| Crystal | Space group | Case | experiment | Theory | Result |
|---|---|---|---|---|---|
| TaNbMo3 | R3m | - | - | MACE-MPA-0 (machine-learned potential) | cell volume per atom 17 Å³/atom |
| Al3As2Sb | Pmn21, orthorhombic | - | - | hybrid DFT (HSE06) | effective mass of electrons 0.32 m0 |
| La3ScO | Pm-3m, cubic | - | - | DFT-PBEsol | incompressibility 62 GPa |
| Cd2ZnS3 | P3m1, trigonal | - | - | B1WC | calculated bandgap 2.2 eV |
| NbAg2 | P6/mmm, hexagonal | - | - | vdW-DF | DOS within ~0.4 eV of E_F 0.514 states/eV per atom; maximum phonon frequency at Γ (simulation cell) 212.6 1/cm |
| Fe2P2O7 | C2/m, monoclinic | - | - | HSEsol | highest spin moment of any atom 3.718 μB |
| Na2InGaSe4 | I-4 | - | - | PBE0-1/3 | calculated bandgap 3.8 eV |
| thortveitite-type Sc2Si2O7 | - | +1.2% biaxial strain in the (001) plane | unstrained Sc2Si2O7 (C2/m): volume 11.47 Å³/atom (diffraction) | SevenNet-l3i5 (machine-learned potential) | cell volume per atom 12 Å³/atom |